We ran optB88-vdW on a 2D form of platinum disulphide in P-3m1 (thickness 1 layer) and found that its CBM depth below vacuum is 4.54 eV.
We ran PET-OMat-S (machine-learned potential) on AlIn5P3As3 in Cm and found that its arithmetic mean of the Voigt and Reuss shear moduli is 29.65 GPa, its Hill-averaged Young's modulus is 75.56 GPa, its maximum phonon frequency at Γ (simulation cell) is 343.3 cm-1, its mixing enthalpy with respect to Cm In2PAs and Cm Al2PAs is 16.57 meV/atom, its Poisson's ratio from the Hill-averaged bulk and shear moduli is 0.274 and its Vickers hardness (empirical model) is 4.477 GPa.
We ran MACE-MPA-0 (machine-learned potential) on GaVC2 in P63mc and found that its C44 is 53.92 GPa, its Poisson's ratio from the Hill-averaged bulk and shear moduli is 0.337, its polycrystalline P-wave velocity is 7.094 km s⁻¹, its polycrystalline shear wave velocity is 3.516 km s⁻¹ and its θ_D from elastic constants is 512.1 K.
When a C substitutional on N in trigermanium tetranitride in I-43d (1/16 substitution) is calculated with SevenNet-l3i5 (machine-learned potential), the substitutional energy is 2.03 eV.
We ran PBE+D3(BJ) on a neutral Al-on-In antisite defect (site 3 of 3) in In3AlN4 in R3m (32 atoms per supercell, pure elements as reference) (remark: doubtful: it includes the strain energy of another functional's geometry) and found that its defect formation energy is -2.62 eV.
When a Ga substitutional on Ge in Ti2SiGe in P2/m ((001) biaxial strain ε_∥ = +1.5% (ordered-cell indexing), 1 of 6 sublattice sites) is calculated with r²SCAN, the D(E) averaged from about 0.4 eV below to about 0.4 eV above E_F is 0.549 states/eV per atom.
We ran r²SCAN on an In substitutional on Sn in SnGe in F-43m (6.25% In doping) and found that its lattice parameter a is 6.126 angstrom, its doped-site bond distance d_avg, averaged over the 4 nearest neighbours is 2.632 angstrom and its relative change in volume per atom is -0.068 %.
We ran GGA-PBEsol on rhombohedral trinickel carbide and found that its D(E) averaged from about 0.4 eV below to about 0.4 eV above E_F is 0.592 states/eV per atom.
When a 2D form of indium(II) telluride in P63/mmc (thickness 1 layer) is calculated with HSE06@PBE, the ionization energy is 5.80 eV.
We ran GGA-PBE on a 2D form of beta-molybdenum(IV) telluride (thickness 1 layer) and found that its D(E) averaged from about 0.2 eV below to about 0.2 eV above E_F is 0.258 states/eV per atom.
We ran r2SCAN+D3(BJ) on InAlP2 in Cm and found that its calculated E_g is 1.92 eV. In the lab, In0.5Al0.5P (zincblende random alloy, F-43m) shows a smallest direct gap of 2.6 eV (film, low-temperature optical absorption).
We ran r2SCAN+SOC on the (010) surface of IrGe in Pnma (7.1 Å film) (remark: doubtful: it includes the strain energy of another functional's geometry) and found that its surface energy γ is 1.71 J/m2.